Computed values

PET-MAD-S 1.6 (machine-learned potential) predicts that cubic SnBaN3 in #221 (remark: without LO-TO splitting) has a maximum zone-center phonon frequency (no LO-TO splitting) of 654 cm-1.

LDA gives MgCd4S5 in I-4 an effective mass of electrons of 0.14 m_e.

PBE+rVV10L predicts that L12 NiPt3 in Pm-3m (-2.4% biaxial strain in the (110) plane) has a near-Fermi-level density of states (DOS, window half-width ≈ 0.4 eV) of 1.429 states/eV per atom and a largest atomic spin magnetic moment of 0.821 μB.

r2SCAN predicts that orthorhombic In2FeO4 in #74 has a total magnetic moment per atom of 0.00 μ_B/atom.

PBE+D3(BJ) gives rhombohedral zinc metagermanate in #160 (lattice parameters set to ZnSiO3 values) a mean distance to the closest neighbouring atom of 1.889 angstrom and a ⟨d⟩ from the Ge site to its 6 NNs of 1.942 angstrom.

When Fe2BiLaO6 (orthorhombic perovskite, Pnma) is measured, the band gap is 2.17 eV (ceramic, UV-Vis-NIR diffuse reflectance). HSE06 gives rhombohedral Fe2BiLaO6 in #146 a computed direct band gap of 3.288 eV and a largest atomic spin magnetic moment of 4.128 μB.

PBE predicts that monoclinic GeSi2O6 in #5 (under uniaxial strain of +2% in the [001] direction, other dimensions fixed) (remark: doubtful) has a hole conductivity effective mass (directional harmonic mean) of 3.491 m_e.

PBE predicts that cubic sodium tungstate in #227 ((001) plane strained biaxially by +0.8%) has an effective mass of electrons of 0.55 m_e.

EAM (force field) gives AlCu in P-6m2 (+0.8% biaxial strain in the (0001) plane) (remark: doubtful: it relaxed to a cell whose proportions differ from the given one's by over 8%; without LO-TO splitting) a maximum zone-center phonon frequency (no LO-TO splitting) of 288 cm-1.

PBEsol predicts that Ta2NbP3 in P-62m (at 4 GPa) has an atomic volume of 17.1 A^3/atom.

WC gives AgBa3N in P63/mmc a computed energy band gap of 0.00 eV.

r2SCAN+rVV10 predicts that hexagonal AlB5N6 in #187 has a computed direct band gap of 3.199 eV.